[Hartree-Fock] CuGa4AlTe8 (P-42m), -1.5% uniaxial strain along [001]: median energy of the optical transitions = 10.14 eV
[r2SCAN meta-GGA] Ca6MoWO12 (R-3), +3% uniaxial strain along [11-20]: volume = 14 Å³/atom
[optPBE-vdW] Mg5Au3 (Cmmm): volume = 19 Å³/atom
[r2SCAN meta-GGA] Hg4ZnSeTe4 (I-4m2), +1% biaxial strain in the (001) plane: energy relative to the unstrained cell = 0.821 meV/atom, mean in-plane stress, positive in tension = 0.402 GPa
[MACE-MPA-0 (machine-learned potential)] Ta4NiCu3Al4 (Amm2), at 10 GPa: volume = 14 Å³/atom
[N12] Ta7Li6 (R-3m), on the lattice of Ta7Cu6: density of states within about 0.4 eV of the Fermi level = 0.843 states/eV per atom
[r2SCAN meta-GGA] Au5Ag (P-62m): energy of formation = 0.0 eV/atom
[r2SCAN meta-GGA] Ge2CdBi2 (I4/mmm) (remark: without LO-TO splitting): top optical phonon = 157 cm-1
[r²SCAN+SOC] Ni, -0.75% uniaxial strain along [111]: net moment = 0.7 μB/atom; vs expt.: unstrained Ni (Fm-3m): saturation moment per atom 0.6 μB (bulk)
[DFT-LDA] Fe7Al (I4/mmm), +1.2% biaxial strain in the (001) plane: energy relative to the unstrained cell = 2.420 meV/atom, mean in-plane stress, positive in tension = 2.933 GPa
[DFT (PBEsol)] Bi3Sb2Se (Immm): calculated band gap = 0.0 eV
[DFT (PBEsol)] B2 AgCd, +0.75% biaxial strain in the (001) plane: lowest optical phonon at the zone centre (negative if imaginary) = 134.7 cm⁻¹
[PET-OMat-S (machine-learned potential)] Mn2Rh3Bi (P-3m1): volume = 16 Å³/atom
[r2SCAN meta-GGA] B5NAs4 (R3m): volume = 12 Å³/atom
[r2SCAN meta-GGA] Ca2MnSbO6 (C2/m), +3.6% shear strain between [001] and [010] (remark: not the ground state): mean electron mass = 1.28 m_e
[B3PW91] Tl2PdF3Br (Amm2), +6.75% shear strain between [001] and [100]: calculated smallest direct gap = 3.226 eV
[SCAN+rVV10] Ba2CaReO6 (I4/m): density of states within about 0.2 eV of the Fermi level = 0.479 states/eV per atom
[TPSS] BePb3Te3S (R3m) (remark: doubtful: it includes the strain energy of another functional's geometry): energy of formation = -0.3 eV/atom
[DFT (PBEsol)] CrAuSe4 (P2/m), spins up-up-down: largest spin moment on one atom = 2.723 μB, energy relative to the parallel start = -32.34 meV per Cr atom, density of states within about 0.4 eV of the Fermi level = 0.222 states/eV per atom, spin polarisation near the Fermi level = -10.08 %
[r2SCAN meta-GGA] NbWCo10 (P312), at 3 GPa: lattice constant a = 4.383 Å, lattice constant c = 8.248 Å, density = 10.48 g/cm³, mean distance to the nearest neighbour = 2.486 Å, shortest distance from Co to its first shell of neighbours = 2.454 Å, longest distance from Co to its first shell of neighbours = 2.596 Å
[vdW-DF-C09] Ba2IrInO6 (C2/m): net moment = 0.2 μB/atom
[DFT (PBEsol)] TaAu2 (Cmmm): volume = 17 Å³/atom
[r2SCAN meta-GGA] Co3PtAl4 (Pmmm): density of states within about 0.2 eV of the Fermi level = 0.412 states/eV per atom
[DFT (PBEsol)] MgSc2S4 (Fd-3m), +3% uniaxial strain along [001]: volume = 21 Å³/atom; vs expt.: unstrained MgSc2S4 (Fd-3m): volume 21.43 Å³/atom (diffraction)
[r2SCAN meta-GGA] MnPtZn2 (I4/mmm), at 3 GPa: volume = 14 Å³/atom
[r2SCAN meta-GGA] Co5PdCu2 (R3m): density of states within about 0.2 eV of the Fermi level = 0.664 states/eV per atom, spin polarisation near the Fermi level = -56.24 %, largest spin moment on one atom = 2.002 μB
[DFT (PBEsol)] La2TaNbO8 (P2), +2.25% shear strain between [100] and [010]: calculated smallest direct gap = 3.699 eV
[CHGNet 0.3.0 (machine-learned potential)] GaCoF6 (R-3), +1.5% uniaxial strain along [0001]: energy relative to the unstrained cell = 0.345 meV/atom, uniaxial stress, positive in tension = 0.619 GPa
[SevenNet-l3i5+D3(BJ) (machine-learned potential)] Ag5PO4F2 (Amm2): energy of formation = -1.0 eV/atom
[HSE06 hybrid DFT] FeAl4 (I4/m): volume = 14 Å³/atom
[GLLB-SC] Cd4GeSiO8 (P2/m): mean electron mass = 0.24 m_e
[MVS] ferberite (FeWO4), +2.25% biaxial strain in the (001) plane: reflectance at 589 nm = 11.38 %, refractive index at 589 nm = 1.998, extinction coefficient at 589 nm = 0.173, refractive index at 193 nm = 1.780, extinction coefficient at 193 nm = 1.255; vs expt.: unstrained FeWO4 (ferberite, P2/c): refractive index 2.4 (at 671 nm)